Calculated properties

crystal	space group	theory	remark	result	experiment
Al2Mn	Fm-3m, no. 225	r2SCAN	-	average DOS within approximately ±0.2 eV of the Fermi level 0.425 states/eV per atom; average Fermi velocity 7.466 10⁵ m/s; spin polarisation near the Fermi level -10.95 %; polycrystalline shear modulus in the Voigt-Reuss-Hill approximation 26.49 GPa; E_VRH 71.49 GPa; elastic tensor component C11 111.1 GPa	-
ScCuOS	Pmm2	PBE	-	polycrystalline shear modulus in the Voigt-Reuss-Hill approximation 47.29 GPa; E_VRH 120.7 GPa; Poisson's ratio from the Hill-averaged bulk and shear moduli 0.277; aggregate compressional wave velocity VP 5.957 km/s; polycrystalline shear wave velocity 3.311 km/s	-
hexagonal diamond silicon	-	LDA	without LO-TO splitting	highest optical phonon frequency at Γ 515 cm-1	highest zone-centre phonon = 516 cm⁻¹ (4-layer polytype, powder, Raman at room temperature)
InGa3Al2As6	P3m1, no. 156	MACE-MPA-0 (machine-learned potential)	-	volume per atom 24.5 Å3/atom	-